## Sr2YTaO6 (No. 87)
hybrid DFT (HSE06) results
calculated smallest direct band-gap energy Eg,dir: 5.55 eV
calculated band gap in the presence of spin-orbit coupling: 5.42 eV
expt.: Sr2YTaO6 (P21/c): band gap 4.7 eV (powder, diffuse reflectance), optical gap 4.7 eV (at room temperature, from the onset of optical absorption)

## Ag10Si4O13 (No. 2)
r²SCAN+D4 results
bulk elastic modulus: 83 GPa